Computed values

## HfTi4N5 (hafnium titanium nitride) in Immm, (001) surface, 7.6-Å-thick slab
DFT (PBEsol) results
density of electronic states g(E) within roughly 0.2 eV on either side of the Fermi level: 0.518 states/eV per atom

## VAlBi intermetallic in P3_112, (0001) surface, 12.1-Å-thick slab
DFT (PBE) results
remark: doubtful
density of electronic states g(E) within roughly 0.2 eV on either side of the Fermi level: 0.702 states/eV per atom
spin polarization near the Fermi level: -14.25 %
maximum local spin moment: 1.752 Bohr magnetons

## Pb2MoWO8 (lead molybdenum tungsten oxide) in I-4
DFT (PBE) results
calculated energy band gap: 3.02 eV

## RuPd2NiGe2 in P-4m2, (001) surface, 12.8 Å film
DFT-LDA results
density of electronic states g(E) within roughly 0.2 eV on either side of the Fermi level: 0.889 states/eV per atom

## Ga2Se3 (gallium selenide), film, in (010) orientation,, approx. thickness 12 Å, S instead of the outermost Se
DFT (PBEsol) results
VBM depth below vacuum: 5.46 eV

## MgAl intermetallic in Fd-3m, (001) surface, 8.5-Å-thick slab
DFT-LDA results
remark: doubtful: it includes the strain energy of another functional's geometry
surface energy γ: 0.97 J/m2

## SiPb in P63mc, Ge substituting for Pb, 1 in 18
revTPSS results
density of electronic states g(E) within roughly 0.4 eV on either side of the Fermi level: 0.138 states/eV per atom

## 1T-SnSSe
PBE+D3(BJ) results
unit cell dimension a: 3.758 Å
length of lattice vector c: 5.883 Å
crystal density: 5.303 g cm⁻³
mean distance to the closest neighbouring atom: 2.646 Å
avg. interlayer spacing: 5.883 Å

## SrZrAs2 (strontium zirconium arsenide) in R-3m
PBE+rVV10L results
density of electronic states g(E) within roughly 0.4 eV on either side of the Fermi level: 0.200 states/eV per atom

## NbWTe4 in P-6m2, neutral Te-on-Nb antisite, 24-atom cell
rev-vdW-DF2 results
mean outward relaxation of the nearest neighbours around the defect: 0.273 Å
largest atomic shift in the host crystal: 0.611 Å

## Mg2PtSi (magnesium platinum silicide) in P6_3/mmc
DFT-LDA results
remark: doubtful: it includes the strain energy of another functional's geometry
enthalpy of formation: -0.66 eV atom⁻¹

## Ga4Se3S, free-standing 2D crystal
DFT (PBEsol) results
remark: doubtful
electron affinity χ: 3.90 eV

## CdHgS2 (cadmium mercury sulfide) in P3m1, (11-20) surface, 6.2-Å-thick slab
DFT (PBEsol) results
surface energy γ: 0.32 J/m2

## ScAuGe in P63mc, (11-20) surface, 4.3 Å film
DFT (PBEsol) results
remark: doubtful: the cells may differ in a second way, such as a distortion that only some of them made, so their differences needn't come from the stated change
electron work function: 4.35 eV

## Pb5S4Te in P-1
DFT (PBE) results
unit cell dimension a: 4.324 Å
lattice constant b: 7.471 Å
length of lattice vector c: 9.715 Å
crystal density: 7.473 g cm⁻³
mean distance to the closest neighbouring atom: 2.986 Å
mean interatomic distance between tellurium and its 6 nearest neighbouring atoms: 3.210 Å

## GeSiO4 in I41md, (110) surface, 6.5 Å film
DFT (PBEsol) results
mean distance to the closest neighbouring atom: 1.764 Å
separation of the film's two opposite outermost atomic planes: 6.189 Å
closest atom–atom distance: 1.704 Å

## Ni4As3Bi(100) in Imm2, 3.7-Å-thick slab
DFT (PBEsol) results
surface energy γ: 0.70 J/m2

## MgMnO2 in C2/m
LDA+U results
maximum local spin moment: 4.591 Bohr magnetons

## MoAs2 in C2/m, (100) surface, 11.9 Å film
DFT (PBE) results
electron work function: 4.53 eV

## Rb2PdAgF6 (rubidium palladium silver fluoride) in I4/mmm, neutral V(F), pure-element reservoirs, 30-atom supercell
PET-MAD-S 1.6 (machine-learned potential) results
E_form: 3.03 eV

## Ga3As2P in I-4m2, (100) surface, 6.0 Å film
PBE0@PBE results
VBM depth below vacuum: 5.88 eV

## Ca6As3Br2Cl in P31m
DFT-LDA results
CBM effective mass: 0.28 m_e

## CdHg2Te3 in Imm2, (010) surface, 20.7 Å film
DFT (PBE) results
remark: doubtful: it includes the strain energy of another functional's geometry
surface energy γ: 0.10 J/m2

## Ca2VN3 (calcium vanadium nitride) in C2/c
DFT (PBEsol) results
average volume per atom: 13.7 Å³ per atom
measured: volume 14.09 Å³/atom (293 K, diffraction)